formula; space group; system; theory; result; observed
rhombohedral zinc germanium dinitride; R3m; -; DFT-PBE; volume 12 Å³ per atom; ZnGeN2 (Pna21): volume 11.40 Å³/atom (diffraction)
Mg2Cd3Te5; R3m; (11-20) surface, 6.9 Å film; DFT-PBEsol; electron affinity 3.6 eV; -
alpha-ScHO₂; -; -; DFT-PBE; volume 10 Å³ per atom; -
In2GaAlO6; P1; neutral O vacancy (next to 3 In), 30-atom cell; DFT-PBEsol; "mean outward shift of the defect site's first shell of neighbours -0.311 Å; largest shift of a host atom 0.432 Å"; -
trigonal GaAl₂P₃ (gallium aluminum phosphide); P3m1; (112̄0) surface, film 9.7 angstroms in thickness; DFT-PBEsol; "mean distance to the nearest neighbour 2.340 Å; distance between the film's outermost nuclei 8.109 Å; shortest distance between two atoms 2.314 Å"; -
NbWS4; C2/m; -; r2SCAN+rVV10; formation energy -1.1 eV per atom; -
9R Li; R-3m; neutral Li vacancy (site 1 of 2), 48-atom cell, from the pure elements; DFT-PBEsol; formation energy 0.7 eV; -
tetragonal intermetallic RuAl₂(110); I4/mmm; film 17.8 angstroms in thickness; DFT-r2SCAN; computed band gap 0.0 eV; bulk RuAl2 (Fddd): band gap 0.3 eV (polycrystal, 95% dense, Arrhenius fit of resistivity above 500 K)
monoclinic Hf₃C₂N(100); C2/m; film 13.7 angstroms in thickness; r2SCAN+rVV10; density of states within about 0.2 eV of the Fermi level 0.207 states/eV per atom; -
trigonal CdSiMoO₆; P312; neutral Mo interstitial, 27-atom simulation cell; DFT-PBEsol; largest shift of a host atom 0.183 Å; -
cubic intermetallic V₂WTi; Fm3̄m; -; DFT-PBE; volume 15 Å³ per atom; -
Ti3Hf2C2N3; R3m; neutral Ti vacancy (site 3 of 3), 40-atom cell, from the pure elements; MACE-MPA-0 (machine-learned potential); formation energy 5.6 eV; -
ordered Ga₀.₅Al₀.₅Te; -; neutral Ga-on-Te antisite defect (next to 3 Ga) in a sheet, with -0.8% equibiaxial in-plane strain applied to a 36-atom cell; optB88-vdW; largest spin moment on one atom 0.212 μB; -
cubic CsKSiF₆; F4̄3m; -; SevenNet-l3i5 (machine-learned potential); volume 18 Å³ per atom; -
hexagonal KBa₃Ru₂O₉ (potassium barium ruthenium oxide); P6₃/mmc; neutral O interstitial, 30-atom simulation cell; DFT-PBE; "net spin moment of the cell 8 μB; largest spin moment on one atom 1.203 μB"; -
rhombohedral Al₂PBi; R3̄m; -1.2% biaxial strain in the (0001) plane; DFT (LDA); density of states within about 0.4 eV of the Fermi level 0.384 states/eV per atom; -